DFT results

## Re$_{2}$N$_{3}$F$_{3}$ (C2, No. 5)
rev-vdW-DF2 results
remark: doubtful
D(E) averaged from about 0.2 eV below to about 0.2 eV above E$_{F}$: 0.124 states/eV per atom

## YAH (YAlO$_{3}$)
TPSS results
E − E(I4/mcm): 82.58 meV/atom

## zinc-blende GaN (F$\bar{4}$3m, No. 216)
r2SCAN+D4 results
heat of formation: -0.71 eV atom⁻¹
expt.: GaN (P63mc): formation enthalpy = -160 kJ/mol (298 K, thermochemical tables)

## rhombohedral Cr2S3 (R-3)
r²SCAN results
remark: not the ground state; doubtful: it includes the strain energy of another functional's geometry
heat of formation: -1.03 eV atom⁻¹
expt.: Cr2S3 (phase not stated): formation enthalpy = -110 kcal/mol (298 K)

## GePSe$_{3}$ (P2$_{1}$/c, No. 14)
PBE results
m$_{h}$* (harmonic average over directions): 1.018 m0

## MgAl4SnN6 (Cm)
PBE0@PBE results
calculated bandgap: 4.38 eV

## Be12Co (I4/mmm), -1.5% biaxial strain in the (001) plane
PBEsol results
cell volume per atom: 7.7 Å³/atom

## HfGeO$_{4}$ (Cmmm, No. 65), cell parameters taken from TiGeO$_{4}$
PBE results
static dielectric constant κ: 17.1

## SrPbF$_{4}$ (R$\bar{3}$m, No. 166)
PBE results
cell parameter a: 4.194 Å
unit-cell parameter c: 20.51 Å
mass per unit volume: 5.912 g cm⁻³
mean nearest-neighbour (NN) spacing: 2.548 Å

## ordered Cd$_{0.25}$Zn$_{0.75}$S (P3m1, No. 156)
revPBE+D3(BJ) results
electron effective mass m*: 0.17 m0

## SnFCl (P4/nmm, No. 129)
r²SCAN results
mass per unit volume: 4.876 g cm⁻³
mean nearest-neighbour (NN) spacing: 2.664 Å
cell parameter a: 4.002 Å
unit-cell parameter c: 7.365 Å
mean distance d$_{avg}$ of the 4 nearest atoms from the Sn site: 2.485 Å

## AlGa2N3 (Cc)
PBE0@PBE results
calculated smallest valence-to-conduction band gap at the same k-point: 4.485 eV
expt.: AlGa2N3 (alloy, P63mc): band gap = 4.09 eV (film, photoluminescence peak)

## Pb8S7Se (P2/m), -0.75% biaxial strain in the (001) plane
r²SCAN results
cell parameter a: 7.295 Å
b: 4.212 Å
unit-cell parameter c: 14.17 Å
mass per unit volume: 7.590 g cm⁻³
mean nearest-neighbour (NN) spacing: 2.982 Å
minimum first-shell coordination distance d$_{min}$ of S: 2.971 Å

## CaZn$_{2}$N$_{2}$ (P$\bar{3}$m1, No. 164), cell parameters taken from SrZn$_{2}$N$_{2}$
LDA results
remark: doubtful: the gap is so narrow that the bands may be inverted
electron effective mass m*: 0.05 m0

## half-Heusler TaFeSb, +0.5% (001) biaxial strain
LDA results
remark: doubtful
electron effective mass m*: 0.33 m0

## ordered Zr$_{0.5}$Ti$_{0.5}$Si (Pmn2$_{1}$, No. 31), +0.5% (001) biaxial strain
MACE-MPA-0 (machine-learned potential) results
strain energy: 0.812 meV/atom
mean in-plane normal stress in the tension-positive convention: 1.606 GPa